| compound | symmetry | experiment | method | result |
|---|---|---|---|---|
| Al7Cr3Te14 | P-3 | - | r2SCAN+rVV10 | area-normalized exfoliation energy 15.2 meV/Å² |
| Ga8SbBr8Cl7 | P2 | - | rev-vdW-DF2 | average volume per atom 30.3 Å³ per atom |
| TaMo | Pm$\bar{3}$m, #221 | - | DFT-r2SCAN | ρ$_{calc}$ 13.84 g/cm^3; decomposition energy (negative if stable) -7 meV atom⁻¹; cohesive energy (E$_{coh}$) 6.96 eV/atom; electronic density of states at the Fermi level N(E$_F$) 0.58 per eV per atom |
| GaZr$_4$P$_2$Te$_4$ | P2/m, #10 | - | DFT-r2SCAN | magnetization M 0.00 μ_B/atom |
| YIr (010) surface | Cmcm, #63 | - | DFT-r2SCAN | vacuum work function 3.25 eV |
| CdGa$_2$Se$_4$ | R3, #146 | CdGa2Se4 (I-4): bulk modulus = 41.5 GPa (experimental value quoted from Grzechnik et al.) | r2SCAN+rVV10 | bulk elastic modulus 33 GPa |
| Ta$_9$C$_2$N$_7$ | R$\bar{3}$m, #166 | - | DFT-r2SCAN | average volume per atom 10.8 Å³ per atom |
| NiFeZr$_4$Ru$_3$Te$_4$ | P$\bar{4}$3m, #215 | - | r2SCAN+rVV10 | ρ$_{calc}$ 8.82 g/cm^3; cohesive energy (E$_{coh}$) 5.45 eV/atom |